First-principles data

Compound & Space group & System & experiment & Functional & Remark & Result \\
\hline
Rb2ClBr & P4/mmm & on the lattice of Cs2ClBr & - & HSE06+D3(BJ) & - & theoretical band gap 4.84 eV \\
Ba₂N & R3̄m & 1 GPa & - & PBE & - & density of states within about 0.2 eV of the Fermi level 0.640 states/eV per atom; mean Fermi velocity 2.768 10⁵ m/s; Drude plasma energy (mean over directions) 2.153 eV; Drude plasma energy (in the basal plane) 2.536 eV; Drude plasma energy (along c) 1.024 eV; resistivity times mean free path, ρλ (mean over directions) 31.36 10⁻¹⁶ Ω m² \\
α-HgS & - & - & volume 23.55 Å³/atom (diffraction) & LDA & - & volume 21.9 Å³/atom \\
Cu₂HgAgLa₄Sb₈ & I4̄2m & under uniaxial strain of -3% in the [001] direction & - & PBE & doubtful & density of states within about 0.4 eV of the Fermi level 0.232 states/eV per atom; energy relative to the unstrained cell 4.679 meV/atom \\
AlGa₂N₃ & Immm & under uniaxial strain of -1% in the [100] direction & - & PET-MAD-S 1.6 (machine-learned potential) & - & energy relative to the unstrained cell 1.274 meV/atom; uniaxial stress, positive in tension -4.612 GPa \\
HfSSe & P2/m & under uniaxial strain of +1% in the [001] direction & - & rev-vdW-DF2 & - & energy relative to the unstrained cell 0.931 meV/atom; uniaxial stress, positive in tension 1.242 GPa \\
Mo₂CrTi₃N₆ & P6̄ & - & - & SevenNet-0 (machine-learned potential) & - & volume 10.6 Å³/atom \\
Pb2ZrTiO6 & Pmm2 & +2% uniaxial strain along [001], other dimensions held & - & LDA & - & mean electron mass 0.32 m_e \\
Al₃Ga₂In₃N₈ & P3m1 & - & - & PBE & - & volume 12.9 Å³/atom \\
SnPbGe2 & Cm & - & - & r2SCAN & - & density of states within about 0.4 eV of the Fermi level 0.096 states/eV per atom \\
BiSbSTe₂ & Cm & - & - & PBE+D3(BJ) & - & volume 29.6 Å³/atom \\
half-Heusler HfPtGe & F-43m & - & - & LDA & - & Poisson's ratio (Hill average) 0.328; longitudinal speed of sound in a polycrystal 4.466 km/s; transverse speed of sound in a polycrystal 2.259 km/s; elastic Debye temperature 284.5 K \\
cubic HfO₂ & - & 6 GPa & - & MS2 & - & mean electron mass 0.83 m_e \\
TiZrBa₂O₆ & Fm3̄m & - & - & PBEsol & - & energy of formation -3.31 eV/atom \\
Zr₂Hf₃N₅ & Immm & (100)-plane biaxial strain: +2% & - & PBE & - & theoretical band gap 0.00 eV \\
hexagonal La₂O₃ & P3̄m1 & - & - & PBE & - & shear modulus (Hill average) 36.78 GPa; Young's modulus (Hill average) 99.66 GPa; elastic constant C11 197.4 GPa; elastic constant C12 118.5 GPa; elastic constant C13 78.03 GPa \\
Ge₄STe₃ & Pm & - & - & LDA & doubtful: the gap is so narrow that the bands may be crossed or inverted & theoretical smallest direct gap 0.200 eV \\
CSi7 & Amm2 & - & - & r2SCAN & - & volume 17.4 Å³/atom \\
InN & - & uniaxially strained by +1.5% along [11̄00], zero transverse strain & - & GFN1-xTB (tight binding) & - & lowest optical phonon at the zone centre (negative if imaginary) 68.00 cm⁻¹ \\
SnGe & P6₃mc & - & - & PBE & - & volume 29.9 Å³/atom \\
2H-SiC & P6₃mc & - & - & MEAM (force field) & - & energy relative to the R3m structure 4.41 meV/atom \\
Pd₂LaGe₂ & I4/mmm & - & - & PBEsol & - & volume 19.0 Å³/atom \\
wolframite WNiO₄ & - & uniaxially strained by +2.4% along [100], zero transverse strain & - & CHGNet 0.3.0 (machine-learned potential) & - & energy relative to the unstrained cell 3.207 meV/atom; uniaxial stress, positive in tension 3.629 GPa \\
TiSi₂O₆ & C222 & fixed GeSi₂O₆ cell & - & PBEsol & - & theoretical smallest direct gap 4.572 eV \\